Benchmark for perovskite BaZrS3 (Pnma)

Young's modulus: lab: 84.2 GPa (single crystal, nanoindentation) | calculated: r²SCAN 94 GPa; PET-OMAD-S (machine-learned potential) 74.57 GPa; r²SCAN+rVV10 95 GPa; GGA-PBEsol 79.74 GPa
Lattice thermal conductivity at 300 K: lab: 1.55 W/(m K) (thermal conductivity, 295 K, time-domain thermoreflectance) | calculated: Boltzmann equation in PET-MAD, on a structure that the potential relaxed and DFT didn't, by the Boltzmann equation in a learned potential 2.03 W/(m K); r²SCAN+rVV10 2 W/(m K); Boltzmann equation in r²SCAN+rVV10 1.97 W/(m K)
Band gap: lab: 1.83 eV (distorted perovskite, powder, diffuse reflectance and transmittance); 1.92 eV (single crystal, 295 K, band-to-band photoluminescence); 1.73 eV (perovskite, direct, UV-Vis and photoluminescence) | calculated: optB86b-vdW 1.03 eV; GW (G0W0 from r²SCAN) 2.07 eV; HSE 1.80 eV; revPBE 1.12 eV; GLLB-SC 2.24 eV; r²SCAN-L 1.29 eV; GGA-PBE 1.04 eV; LDA 0.85 eV; DD-r²SCANH with spin-orbit coupling, on the r²SCAN+rVV10 structure 1.93 eV; BLYP 1.16 eV; r²SCAN 1.35 eV; TASK, on the r²SCAN+rVV10 structure 1.80 eV; vdW-DF-cx 0.94 eV; rev-vdW-DF2 0.99 eV
Static dielectric constant: lab: 80 (distorted perovskite (GdFeO3 type), single crystal, impedance spectroscopy) | calculated: r²SCAN 75.2; GGA-PBEsol 67.5; GGA-PBE 87.6; revPBE+D3 65.9; r²SCAN+rVV10 61.5; r²SCAN and r²SCAN+rVV10 61.5; RPBE 144; PBE+D3 68.1; r²SCAN+D3 61.8; BLYP 274; LDA 64.1; revPBE 120; r²SCAN+D4 66.4